Calculated properties

Calculations on vanadium aluminum antimonide (VAlSb) (P3$_1$12, trigonal) with PET-OMat-S (machine-learned potential) yield a volume of 17 Å³ per atom.
Calculations on hcp Y with PBEsol yield a volume of 31 Å³ per atom. In experiments on it, the volume is 33.01 Å³/atom (diffraction).
Calculations on In4Te2SeS (Cm) with r2SCAN+D3(BJ) yield a volume of 32 Å³ per atom.
Calculations on intermetallic WMo$_2$ (Fmmm, orthorhombic) with PBEsol yield a volume of 15 Å³ per atom.
Calculations on Al$_3$Ga$_2$In$_3$PN$_7$ (Cm, monoclinic) with PBEsol yield a volume of 13 Å³ per atom.
Calculations on ordered SnTe$_{0.25}$S$_{0.25}$Se$_{1.5}$ (Cm, monoclinic) with PBE+D3(BJ) yield a volume of 26 Å³ per atom.
With PET-OMat-S (machine-learned potential), we obtain for In3GaN3As (Amm2) a volume of 18 Å³ per atom.
Calculations on half-Heusler SnPdZr with MACE-MPA-0+D3(BJ) (machine-learned potential) yield a volume of 21 Å³ per atom. In experiments on it, the volume is 21.05 Å³/atom (diffraction).
With rev-vdW-DF2, we obtain for GeSnSTe (Amm2) a volume of 26 Å³ per atom.
Calculations on chromium silicide (CrSi$_2$) (I4/mmm, tetragonal) with PBEsol yield a volume of 12 Å³ per atom. In the lab, CrSi2 (P6422) shows a volume of 12.02 Å³/atom (diffraction).
With PBE+D3, we obtain for rock-salt BaTe a volume of 43 Å³ per atom. As measured, BaTe (Fm-3m) has a volume of 42.62 Å³/atom (diffraction).
Calculations on α-Ta2C (P-3m1) with PBEsol yield a volume of 14 Å³ per atom. In the lab, Ta2C (P-3m1) shows a volume of 13.77 Å³/atom (293 K, diffraction).